Calculated properties

r2SCAN predicts that a neutral iron interstitial (Fe$_\text{i}$) in monoclinic KFeCr$_{2}$O$_{8}$ (space group C2/m) (36-atom supercell) (remark: not the ground state; doubtful) has a total magnetic moment per cell of 17 μ_B and a largest on-site spin moment of 3.850 μ_B.

r2SCAN predicts that rhombohedral Hf$_{2}$Zr$_{2}$V$_{3}$Fe$_{3}$W$_{2}$ (space group R3m) has a density of 10.49 g cm⁻³, an average nearest-neighbour interatomic distance of 2.704 Å, a unit-cell parameter a of 5.148 Å, a cell length c of 50.81 Å, a mean Zr–neighbor distance (16 nearest neighbors) of 3.060 Å and a mean Hf–neighbor distance (16 nearest neighbors) of 3.059 Å.

r2SCAN gives BaCa2P2 (space group P-3m1) a bulk modulus K of 42 GPa.

PET-MAD-S 1.6 (machine-learned potential) predicts that Ba3OsRu2Rh3P6 (space group F222) has a formation energy of -1.08 eV/atom.

PET-OMat-S (machine-learned potential) gives orthorhombic Fe$_{2}$CoPtB$_{2}$ (space group Fmm2) a formation energy of -0.17 eV/atom.

SevenNet-l3i5 (machine-learned potential) gives triclinic RbSbF$_{3}$Br (space group P-1) a formation energy of -2.26 eV/atom.

PBEsol predicts that the tetragonal MoRh$_{3}$Zn$_{2}$ (101) surface (space group P4/mmm) (5.4-Å-thick slab) has a DOS within ~0.2 eV of E$_{F}$ of 0.689 states/eV per atom.

PBEsol predicts that the tetragonal PtPd$_{8}$ (001) surface (space group I4/mmm) (3.9-Å-thick slab) has a specific surface energy of 1.96 J/m2.

r2SCAN-L predicts that a neutral vacancy on the ruthenium sublattice (VRu) (next to 2 Nb, 2 Ta and 4 Ti) in tetragonal Ti$_{3}$Ta$_{2}$NbRu$_{6}$ (space group I4/mmm) (24-atom supercell) has a DOS within ~0.4 eV of E$_{F}$ of 0.744 states/eV per atom.

PBEsol gives a film, in (10-10) orientation, of Sc$_{3}$Pt$_{2}$Ga$_{3}$ (film thickness ~12 Å, plane indexed on the ordered lattice, Ir replacing the outermost Pt atoms) a DOS within ~0.2 eV of E$_{F}$ of 0.571 states/eV per atom.

HSE06 predicts that wolframite-type ScTaO4 (space group P2/c) has a calculated maximum bandgap in the neighbourhood of the Fermi energy of 5.800 eV and a calculated highest occupied to lowest unoccupied eigenvalue gap of 5.800 eV.

OFR2 gives L21 MnCu$_{2}$In a net magnetic moment μ of 0.98 Bohr magnetons per atom. Measurements on it find a saturation moment per atom of 1 μB (moment per Mn).